Computed values

PBE predicts that the (010) surface of TiTaSi4 (space group Amm2) (3.6 Å film) has a mean NN distance of 2.474 angstrom, a film thickness measured between the outermost atomic centers of 3.365 angstrom and a shortest interatomic contact of 2.368 angstrom.

PBE predicts that In (space group I4/mmm) (remark: doubtful: the cell's symmetry or starting geometry may have kept it from a lower structure) has a unit-cell parameter a of 3.451 angstrom, a unit-cell parameter c of 4.553 angstrom, a mean NN distance of 3.337 angstrom and a shortest interatomic contact of 3.337 angstrom. As measured, it has a = 3.252, c = 4.946 Å (tetragonal, 299 K).

HSE06@PBE gives a (110) film of GaN (about 8 Å thick, with Al for the outermost Ga) a calculated min. direct gap of 3.035 eV.

PET-OMat-S (machine-learned potential) predicts that ordered LiSe₀.₂₅S₀.₇₅ (space group P3m1, trigonal) has a ΔHf of -0.93 eV/atom.

HSE06@PBE predicts that a (110)-oriented surface of AlTaO₄ (aluminum tantalum oxide) (space group I4₁md, tetragonal) (9.2 Å thin film) has a calculated min. direct gap of 4.975 eV.

PBEsol gives a (112̄0)-oriented surface of ordered Ga₀.₅Al₀.₅P (space group R3m, rhombohedral) (5.8 Å thin film) a surface energy per unit area of 1.00 J/m^2.

LDA gives a (112̄0)-oriented surface of Mg₂Sn₂As₃ (magnesium tin arsenide) (space group R3m, rhombohedral) (4.0 Å thin film) (remark: doubtful) a DOS near EF (about ±0.2 eV) of 0.204 states/eV per atom.

optB88-vdW gives a two-dimensional crystal of ordered SnS₁.₄Se₀.₆ (space group Cm, monoclinic) (1L) a calculated energy gap of 1.00 eV. Experimentally, bulk SnS1.4Se0.6 (alloy, P-3m1) has a band gap of 1.65 eV (300 K, optical absorption).

LDA gives Bi_Sn (site 2 of 2) in ordered Sn₀.₂Si₀.₃Ge₀.₅ (space group Cm, monoclinic) (substituted fraction x = 1/6) (remark: doubtful: it includes the strain energy of another functional's geometry) a substitutional energy of 0.97 eV.

r2SCAN predicts that a (010)-oriented surface of TaNb₂WO₈ (tantalum niobium tungsten oxide) (space group Cmm2, orthorhombic) (7.0 Å thin film) has a DOS near EF (about ±0.2 eV) of 0.446 states/eV per atom.

PBEsol gives TiTaO₄ (titanium tantalum oxide) (space group P2₁/c, monoclinic) a magnetic moment per atom of 0.15 Bohr magnetons per atom.

PBE gives a neutral Mn vacancy (11-fold site) in Mn3P2 (space group C2/m) (30-atom cell, P-rich) an E_form of 0.26 eV.

PBE+D3(BJ) gives SeS (space group P4/mmm, tetragonal) a DOS near EF (about ±0.4 eV) of 0.526 states/eV per atom.

TPSS predicts that YInSc5N7 (space group Cm) (remark: doubtful: it includes the strain energy of another functional's geometry) has an energy relative to the composition-weighted average of Y₂Sc₅N₇ and In₂Sc₅N₇ in their C2/m forms of 2.258 meV atom⁻¹.

PBE+D3(BJ) gives As_S in ordered W₀.₂₅Mo₀.₇₅S₀.₂₅Te₁.₇₅ (space group Pm, monoclinic) (substituted fraction x = 1/4) a unit-cell parameter a of 6.303 angstrom, a b-axis lattice constant of 3.418 angstrom, a unit-cell parameter c of 13.26 angstrom, a ⟨dNN⟩ (dopant site, 3-fold coordination) of 2.542 angstrom and a change in average atomic volume of -0.414 %.

r2SCAN+rVV10 predicts that a (100)-oriented surface of ordered Sn₀.₅Si₀.₅O₂ (space group P4̄2₁m, tetragonal) (6.7 Å thin film) has a calculated min. direct gap of 2.434 eV.

PET-MAD-S 1.6 (machine-learned potential) gives a (010)-oriented surface of Ta-Ti compound Ta₃Ti (space group Cmmm, orthorhombic) (9.3 Å thin film) a surface energy per unit area of 2.40 J/m^2.

r2SCAN predicts that the Y-Sc-Cu compound YScCu₂ (space group P4/mmm, tetragonal) has a DOS near EF (about ±0.4 eV) of 0.659 states/eV per atom and an energy relative to the composition-weighted average of YCu and ScCu in their Pm3̄m forms of 32.35 meV atom⁻¹.

MEAM (force field) gives Co3Cu2 (space group Immm) an average volume per atom of 11.5 Å³ per atom.

SevenNet-l3i5 (machine-learned potential) gives SnZn₄O₅ (tin zinc oxide) (space group I4̄, tetragonal) an average volume per atom of 13.7 Å³ per atom.

PET-OMat-S (machine-learned potential) predicts that Sb_Te in wurtzite MgTe (space group P6₃mc, hexagonal) (substituted fraction x = 1/18) has a substitutional energy of 1.78 eV.

PBE predicts that a (100)-oriented surface of ordered Zr₀.₅Ti₀.₅N (space group C2/m, monoclinic) (6.7 Å thin film) has a surface energy per unit area of 1.26 J/m^2.

r2SCAN gives Ag_Zn (site 1 of 2) in Zn₂HfSnO₆ (zinc hafnium tin oxide) (space group R3, rhombohedral) (substituted fraction x = 1/8) a total spin magnetic moment of the cell of 1 μ_B and a maximum spin magnetic moment on a single atom of 0.388 μ_B.

vdW-DF predicts that a (010)-oriented surface of Na₆ZnGe₂ (sodium zinc germanide) (space group C2/m, monoclinic) (7.8 Å thin film) has a DOS near EF (about ±0.2 eV) of 0.350 states/eV per atom.